At the GGA-PBEsol level, W2Co2CS (space group Pmn21) (remark: doubtful: it includes the strain energy of another functional's geometry) shows an energy of formation of 0.07 eV/atom.

At the r2SCAN meta-GGA level, KBiHf2O6 (space group Amm2) shows a density of 8.306 g/cm³, a mean distance to the nearest neighbour of 2.129 Å, a lattice constant a of 8.236 Å, a lattice constant b of 5.764 Å, a lattice constant c of 5.904 Å and a mean distance from the Bi site to its 11 nearest neighbours of 2.799 Å.

At the GGA-PBE level, wurtzite indium monoantimonide (space group P6₃mc) (under biaxial strain of +1% in the (112̄0) plane) shows a volume of 37.0 Å³/atom. Experiment gives unstrained InSb (F-43m) a volume of 33.85 Å³/atom (diffraction).

At the GGA-PBEsol level, CdBe5Se6 (space group P3m1) shows a volume of 18.6 Å³/atom.

At the SevenNet-0 (machine-learned potential) level, the Ni-V compound NiV₂ (space group Fm3̄m) shows a lowest optical phonon at the zone centre (negative if imaginary) of 175.7 cm⁻¹.

According to SevenNet-0 (machine-learned potential), the Ru-Co-Al compound RuCoAl₂ (space group Fm3̄m) has an energy of formation of -0.66 eV/atom.

According to r2SCAN meta-GGA, the Th-Ru compound ThRu₂ (space group Fd3̄m) (remark: without LO-TO splitting) has a top optical phonon of 241 cm-1.

At the PW91 level, CdHgSTe (space group P3m1) (+2% (0001) biaxial strain, out-of-plane dimension fixed) shows an energy relative to the unstrained cell of 7.620 meV/atom and a mean in-plane stress, positive in tension of 1.820 GPa.

At the r²SCAN+D4 level, trigonal Se (space group P3221) (remark: doubtful: it relaxed to a cell whose proportions differ from the given one's by over 8%) shows an energy relative to the C2/m structure of -199.8 meV/atom.

According to GGA-PBEsol, copper aluminum selenide (CuAl₂Se₄) (space group Fd3̄m) has a longitudinal speed of sound in a polycrystal of 4.694 km/s, a transverse speed of sound in a polycrystal of 2.233 km/s and an elastic Debye temperature of 274.6 K.

According to r2SCAN meta-GGA, B1 scandium monosulphide (+2% (001) biaxial strain, out-of-plane dimension fixed) has a density of states within about 0.2 eV of the Fermi level of 0.550 states/eV per atom, a mean Fermi velocity of 7.045 10⁵ m/s, an energy relative to the unstrained cell of 11.17 meV/atom and a mean in-plane stress, positive in tension of 4.972 GPa.

At the SevenNet-l3i5 (machine-learned potential) level, Ba₂H₆CoO₆ (space group P2₁/c) (under biaxial strain of +1.2% in the (010) plane) shows an energy relative to the unstrained cell of 0.562 meV/atom and a mean in-plane stress, positive in tension of 0.665 GPa.